Q: What does HSE06 give for a (100) film of SnTe5 (about 11 Å thick)?
A: The theoretical band gap is 0.00 eV.

Q: What does r2SCAN give for an intermetallic WPd3(100) slab (Pmmn, no. 59) (6.8 Å film)?
A: The theoretical band gap is 0.00 eV.

Q: What does r2SCAN give for a (11-20) slab of iridium bismuth oxide (Ir2BiO6) (P-31m, no. 162) (10.6 Å film) (remark: not the ground state)?
A: The theoretical band gap is 0.00 eV.

Q: What does HSE06 give for the (110) surface of MgTiCuIn (P4mm) (6.4 Å film)?
A: The theoretical band gap is 0.00 eV.

Task: estimate the GAM result for an ultrathin sheet of cadmium mercury telluride (CdHgTe2) (P2_1/c, no. 14) (2 layers).
Answer: theoretical band gap 0.93 eV

Q: What does HISS give for zirconium titanium vanadium nitride (ZrTi2VN4) (R-3m, no. 166)?
A: The theoretical band gap is 0.00 eV.

Q: What does HSE06 give for Pt6Ge3Si (Amm2, no. 38)?
A: The theoretical band gap is 0.00 eV.

Q: What does HSE06 give for an ultrathin sheet of tin(II) monofluorophosphate (SnPO3F) (P2_1/c, no. 14) (1 layer)?
A: The theoretical band gap is 5.00 eV.

Task: estimate the HSEsol+SOC result for a (110) slab of tungsten ruthenium silicide (WRu2Si) (P4/mmm, no. 123) (6.0 Å film).
Answer: theoretical band gap 0.00 eV

Q: What does HSE06 give for a Ga4NAs2Sb(100) slab (I-42m, no. 121) (13.8 Å film)?
A: The theoretical band gap is 0.00 eV.

Task: estimate the r2SCAN result for intermetallic Rh3In (Pmmn, no. 59).
Answer: theoretical band gap 0.00 eV

Q: What does HSEsol give for a slab model of the (110) surface of intermetallic Mg3RhCu2 (about 9 Å thick, with Zn for the outermost Mg)?
A: The theoretical band gap is 0.00 eV.

Task: estimate the vdW-DF2 result for the (100) surface of AgInS2 (Pna21) (7.0 Å film).
Answer: theoretical band gap 1.11 eV
In experiments on bulk AgInS2 (Pna21), the band gap is 2.01 eV (10 K, photoluminescence).

Q: What does HISS give for an intermetallic FeIrPt6(100) slab (I4/mmm, no. 139) (9.6 Å film)?
A: The theoretical band gap is 0.00 eV.

Q: What does PBEsol give for Sr2Sb2O2Se3 (C2/m, no. 12)?
A: The theoretical band gap is 0.58 eV.
Experimentally, Sr2Sb2O2Se3 (P21/c) has a band gap of 1.72 eV (powder, diffuse reflectance).

Task: estimate the r2SCAN result for a (11-20) slab of magnesium cadmium mercury telluride (Mg2CdHgTe4) (P3m1, no. 156) (9.2 Å film).
Answer: theoretical band gap 1.99 eV

Q: What does HSE06 give for chalcopyrite cadmium germanium arsenide?
A: The theoretical band gap is 0.47 eV.
In experiments on it, the band gap is 0.55 eV (chalcopyrite).

Q: What does r2SCAN give for A15 Cr3Pt?
A: The theoretical band gap is 0.00 eV.

Task: estimate the HSEsol result for a (001) slab of scandium indium nitride (Sc2InN3) (Cmcm, no. 63) (6.8 Å film).
Answer: theoretical band gap 2.51 eV

Q: What does HISS give for an intermetallic ScTiNi(001) slab (Pnma, no. 62) (11.0 Å film)?
A: The theoretical band gap is 0.00 eV.

Task: estimate the PBEsol result for Zr4Fe2Pt2Sb3As (C2, no. 5).
Answer: theoretical band gap 1.07 eV

Q: What does HSE06 give for barium calcium copper silicide (BaCaCu2Si2) (P-3m1, no. 164)?
A: The theoretical band gap is 0.00 eV.

Task: estimate the HSE06 result for Ga2AlP2Sb (Cm).
Answer: theoretical band gap 1.53 eV

Task: estimate the optB88-vdW result for an intermetallic Hf5Rh4Cu(110) slab (P4/mmm, no. 123) (9.2 Å film).
Answer: theoretical band gap 0.00 eV

Q: What does r2SCAN give for a (11-20) slab of lanthanum nickel copper oxide (La2NiCuO6) (R-3, no. 148) (10.9 Å film)?
A: The theoretical band gap is 0.00 eV.

Task: estimate the HSE06 result for a Cu2SnSSe2(110) slab (Cmc2_1, no. 36) (11.8 Å film).
Answer: theoretical band gap 0.97 eV

Q: What does PBEsol give for an intermetallic Ca2Pd3(100) slab (P4/mbm, no. 127) (10.5 Å film)?
A: The theoretical band gap is 0.00 eV.

Task: estimate the PBEsol result for an intermetallic Ni2Cu13(100) slab (P-1, no. 2) (8.1 Å film).
Answer: theoretical band gap 0.00 eV

Task: estimate the r2SCAN result for Ca12Sn3SiO4 (P4/mmm, no. 123).
Answer: theoretical band gap 0.15 eV

Task: estimate the r2SCAN result for a sheet of Ga2Se3 (C2/m) (1 layer).
Answer: theoretical band gap 1.63 eV
Experiment gives bulk Ga2Se3 (β, Cc) a band gap of 2.04 eV (77 K, indirect, electroabsorption).

Q: What does PBEsol give for a (001) slab of lead cadmium sulfide (Pb2CdS3) (Cmcm, no. 63) (11.7 Å film)?
A: The theoretical band gap is 0.97 eV.

Q: What does LDA give for a (0001) slab of cobalt silicide (Co2Si3) (P-3m1, no. 164) (18.5 Å film)?
A: The theoretical band gap is 0.00 eV.